{"formula": "ordered Ba0.5Sr0.5TiO3", "sg": "P4/mmm, tetragonal", "xc": "LDA", "computed direct band gap [eV]": 1.853, "observed": "Ba0.5Sr0.5TiO3 (alloy, Pm-3m): smallest direct gap = 3.96 eV (film, optical transmittance)"}
{"formula": "La2ScGa9", "sg": "P-3m1, trigonal", "xc": "GGA-PBE", "DOS near EF (about ±0.4 eV) [states/eV per atom]": 0.455}
{"formula": "HfTi2SiO8", "sg": "Pm", "case": "+3% uniaxial strain along [010], other dimensions held", "xc": "GGA-PBEsol", "electron band mass [m0]": 1.19}
{"formula": "Na6CO", "sg": "P-6m2, hexagonal", "xc": "PW91", "DOS near EF (about ±0.2 eV) [states/eV per atom]": 0.331}
{"formula": "CsCl-type RbBr", "sg": "Pm-3m", "case": "+2.25% uniaxial strain along [110], other dimensions held", "xc": "GGA-PBEsol", "lowest optical phonon frequency at Γ (imaginary shown as negative) [cm^-1]": 64.47}
{"formula": "TiMoS4", "sg": "P-6m2, hexagonal", "xc": "r2SCAN+D3(BJ)", "average volume per atom [Å³ per atom]": 18.4}
{"formula": "Ge4SSe2Te", "sg": "Pmm2", "xc": "r²SCAN", "DOS near EF (about ±0.2 eV) [states/eV per atom]": 0.007}
{"formula": "Cu2SnSiO4", "sg": "Cm", "xc": "rev-vdW-DF2", "DOS near EF (about ±0.2 eV) [states/eV per atom]": 0.451}